A neutral yttrium monovacancy (site 1 of 2) in Y<sub>6</sub>SbTe<sub>3</sub>S<sub>2</sub> (C2/m) (36-atom cell, from the pure elements) was studied in GGA-PBEsol, where its formation energy equals 1.60 eV.

A (100) film of HfPd2Cu (about 8 Å thick ({110} on the underlying tetragonal axes), with Ni for the outermost Cu) was studied in r²SCAN, where its density of states within about 0.2 eV of the Fermi level equals 0.731 states/eV per atom.

Within HISS, the (100) surface of HfCoSi (P4/nmm) (5.5 Å film) is found to have a calculated band gap of 0.00 eV.

ordered Ba<sub>0.5</sub>Ca<sub>1.5</sub>AuO<sub>2</sub>Cl (Pm) was studied in r²SCAN, where its volume equals 20.5 Å³ per atom.

a potassium tantalum oxide(110) slab (C2/c) (7.8 Å film) was studied in HSE06, where its calculated smallest direct gap equals 4.968 eV. As measured, bulk KTaO3 (Pm-3m) has a smallest direct gap of 4.35 eV (single crystal, spectroscopic ellipsometry).

Within r²SCAN+D3(BJ)-ATM, Cs substituting for Fr in FrVTe2 (C2/c) (25% Cs) is found to have a net spin moment of the cell of 8 μB and a largest spin moment on one atom of 2.101 μB.

Within GGA-PBEsol, the (100) surface of NiAu2In (I4/mmm) (6.1 Å film) is found to have a calculated band gap of 0.00 eV.

Pt<sub>2</sub>PdNi<sub>3</sub> (P3m1) was studied in PET-OMat-S (machine-learned potential), where its shear modulus (Hill average) equals 76.64 GPa, its Young's modulus (Hill average) equals 204.3 GPa, its elastic constant C11 equals 332.3 GPa, its elastic constant C12 equals 156.2 GPa, its elastic constant C13 equals 132.8 GPa and its elastic constant C33 equals 326.5 GPa.